Computed values

## SnGe3Se3Te in Amm2
r2SCAN results
energy at which optical absorption first reaches 10 per micrometre: 0.952 eV
spectral reflectance at 589 nm: 66.14 %
refractive index at 589 nm: 4.931
absorption index k at 589 nm: 4.804
refractive index at 193 nm: 1.226
absorption index k at 193 nm: 1.891

## CsTlSe in P4/nmm, no. 129
HSE06 results
energy at which optical absorption first reaches 10 per micrometre: 3.036 eV
spectral reflectance at 589 nm: 22.02 %
refractive index at 589 nm: 2.740
absorption index k at 589 nm: 0.259
refractive index at 193 nm: 0.966
absorption index k at 193 nm: 1.011

## MgCu2F8 in I422
r2SCAN results
energy at which optical absorption first reaches 10 per micrometre: 1.823 eV
spectral reflectance at 589 nm: 14.99 %
refractive index at 589 nm: 2.039
absorption index k at 589 nm: 0.599
refractive index at 193 nm: 0.862
absorption index k at 193 nm: 0.070

## Ca₃MgZn₂N₂As₂ in Pm, no. 6, keeping the Ca₃CdZn₂N₂As₂ lattice
PBEsol results
energy at which optical absorption first reaches 10 per micrometre: 2.020 eV
spectral reflectance at 589 nm: 38.65 %
refractive index at 589 nm: 4.196
absorption index k at 589 nm: 0.600
refractive index at 193 nm: 1.450
absorption index k at 193 nm: 1.857

## CdHfF₆ in P4/mmm, no. 123, P4/mmm atomic arrangement with 67% mixed pairs
PBEsol results
energy at which optical absorption first reaches 10 per micrometre: 6.342 eV
spectral reflectance at 589 nm: 3.368 %
refractive index at 589 nm: 1.450
absorption index k at 589 nm: 0.000
refractive index at 193 nm: 1.812
absorption index k at 193 nm: 0.189

## AuS2Cl in C2221, -1% uniaxial strain along [100]
r2SCAN+D3(BJ) results
energy at which optical absorption first reaches 10 per micrometre: 1.502 eV
spectral reflectance at 589 nm: 45.92 %
refractive index at 589 nm: 3.567
absorption index k at 589 nm: 2.351
refractive index at 193 nm: 2.029
absorption index k at 193 nm: 1.224

## antifluorite dipotassium hexachlororhenate
MVS results
remark: not the ground state
energy at which optical absorption first reaches 10 per micrometre: 3.783 eV
spectral reflectance at 589 nm: 9.613 %
refractive index at 589 nm: 1.899
absorption index k at 589 nm: 0.000
refractive index at 193 nm: 1.737
absorption index k at 193 nm: 0.687

## Li3PO4 in P-43m
r2SCAN results
energy at which optical absorption first reaches 10 per micrometre: 7.713 eV
spectral reflectance at 589 nm: 5.188 %
refractive index at 589 nm: 1.590
absorption index k at 589 nm: 0.000
refractive index at 193 nm: 1.764
absorption index k at 193 nm: 0.000
measured: Li3PO4 (Pmn21): refractive index 1.55 (at 589 nm, least principal value, optical mineralogy)

## Sn₃P₄ in P-43m, no. 215, +1.6% isotropic strain within the (111) plane
HSE06 results
energy at which optical absorption first reaches 10 per micrometre: 2.202 eV
spectral reflectance at 589 nm: 35.02 %
refractive index at 589 nm: 3.859
absorption index k at 589 nm: 0.378
refractive index at 193 nm: 1.542
absorption index k at 193 nm: 2.629

## AgInS₂O₈ in C2/m, no. 12
mTASK results
energy at which optical absorption first reaches 10 per micrometre: 6.983 eV
spectral reflectance at 589 nm: 4.844 %
refractive index at 589 nm: 1.564
absorption index k at 589 nm: 0.000
refractive index at 193 nm: 1.714
absorption index k at 193 nm: 0.021

## lead diphosphate in C2/m, no. 12
r2SCAN results
energy at which optical absorption first reaches 10 per micrometre: 4.676 eV
spectral reflectance at 589 nm: 9.948 %
refractive index at 589 nm: 1.921
absorption index k at 589 nm: 0.000
refractive index at 193 nm: 2.114
absorption index k at 193 nm: 0.826

## CoCl3 in C2/m
DD-RSH-CAM results
energy at which optical absorption first reaches 10 per micrometre: 4.606 eV
spectral reflectance at 589 nm: 13.46 %
refractive index at 589 nm: 2.159
absorption index k at 589 nm: 0.000
refractive index at 193 nm: 2.199
absorption index k at 193 nm: 1.642